Calculated properties

Calculations on Li2CdPb [Fm-3m] with DFT-PBEsol yield a bulk modulus of 37 GPa.
With PET-MAD-S 1.6 (machine-learned potential), we obtain for cubic KInSn intermetallic [F-43m] a bulk modulus of 26 GPa.
Experiment gives ScN (Fm-3m) a bulk modulus of 221 GPa (powder, synchrotron XRD in a diamond anvil cell to 53.9 GPa). With DFT-PBE, we obtain for hexagonal scandium nitride ScN [P63/mmc] (started as NiAs type) a bulk modulus of 185 GPa.
Experiment gives GaN (hexagonal, P63mc) a bulk modulus of 188 GPa. With MACE-MPA-0 (machine-learned potential), we obtain for β-GaN a bulk modulus of 153 GPa.
With CHGNet 0.3.0 (machine-learned potential), we obtain for fluorite-type Al2Au (on the lattice of AuGa2) a bulk modulus of 70 GPa.
Experimentally, FeCoNi (alloy, Fm-3m) has a bulk modulus of 177 GPa (from single-crystal sound velocities). With EAM (force field), we obtain for FeCoNi [I4mm] a bulk modulus of 153 GPa.
With PBE+D3(BJ), we obtain for Mg2AsCl [P3m1] a bulk modulus of 51 GPa.
Calculations on orthorhombic yttrium scandium nitride Y2Sc5N7 [Immm] with MACE-MPA-0 (machine-learned potential) yield a bulk modulus of 184 GPa.